DFT results

compound, symmetry, case, functional, remark, result, experiment
BaBe2(PO4)2, P-3m1, -, r2SCAN0, -, heat of formation -3.00 eV per atom, -
AgMgGaSe3, Cm, -, r2SCAN+rVV10, -, heat of formation -0.80 eV per atom, -
calcium metagermanate wollastonite, P-1, -, hybrid DFT (HSE06), -, cell volume per atom 14.6 Å³/atom, volume 14.31 Å³/atom (diffraction)
(111)-oriented MoZn7 surface, Fm-3m, -, DFT (r2SCAN), -, surface energy per unit area 1.21 J m-2, -
NaBaI3, P21/c, -, r2SCAN+rVV10, -, heat of formation -1.77 eV per atom, -
Ca3Pd4Si4, Immm, -, DFT (r2SCAN), -, calculated density 5.15 g/cm³; energy above the convex hull of competing phases 18 meV atom⁻¹; atomisation energy per atom 4.57 eV per atom; electronic density of states at the Fermi level N(EF) 0.40 per eV per atom, -
(111)-oriented Sc3AlO6 surface, Ia-3, -, DFT (r2SCAN), -, surface energy per unit area 1.09 J m-2, -
HfVF6, Fm-3m, -, r2SCAN+U, -, calculated density 4.22 g/cm³; energy above the convex hull of competing phases 0 meV atom⁻¹, -
Fe5CoGa2, P-4m2, -, DFT (r2SCAN), -, heat of formation -0.10 eV per atom, -
D022 vanadium trialuminide, -, -, DFT (r2SCAN), -, cell volume per atom 14.4 Å³/atom, -
Ti5Fe3, Immm, (001) surface, DFT (r2SCAN), -, surface energy per unit area 2.11 J m-2, -
Sr3FeO6, P21/c, -, DFT (r2SCAN), -, calculated band gap 0.00 eV, -
Na4CrO5, I4, -, a test of r2SCAN+U's magnetic order (no splitting calculated), not an altermagnet, average altermagnetic spin splitting (HSE06) 0.000 eV, -
strontium dioxide (SrO2), Immm, (101) face, DFT (r2SCAN), perhaps lowered by a distortion, surface energy per unit area 0.48 J m-2, -
Ba3ZnO4, R-3c, -, hybrid DFT (HSE06), -, calculated direct band gap 3.49 eV, -
NaPd3H2, P4/mmm, -, DFT (r2SCAN), -, net magnetization 0.00 μB per atom, -
NaLi2Cu(CO3)(PO4), P21/m, -, r2SCAN+U, -, maximum on-site magnetic moment 0.73 Bohr magnetons; Js 0.00 T; energy advantage of parallel spin alignment over the best alternative arrangement -12 meV per magnetic atom, -
thortveitite-type manganese(II) diarsenate, -, -, r2SCAN+U, -, net magnetization 0.00 μB per atom, -
TmPd2Sn, Fm-3m, (211) surface, r2SCAN+rVV10, -, surface energy per unit area 1.57 J m-2, -
Ga2SiTe, I-42d, -, HSEsol, -, calculated direct band gap 1.46 eV; calculated density 4.86 g/cm³; energy above the convex hull of competing phases 29 meV atom⁻¹, -
KV5Te8, C2/m, -, r2SCAN+rVV10, -, calculated density 5.91 g/cm³; energy above the convex hull of competing phases 9 meV atom⁻¹; atomisation energy per atom 3.90 eV per atom; electronic density of states at the Fermi level N(EF) 0.38 per eV per atom, -
BiCo3O8, P41, -, r2SCAN+U, -, incompressibility 105 GPa, -
ThGeSe, I4/mmm, -, DFT (r2SCAN), -, heat of formation -1.45 eV per atom, -
B1 scandium monoarsenide, -, -, DFT (r2SCAN), -, heat of formation -1.59 eV per atom, formation enthalpy -268 kJ/mol (298 K)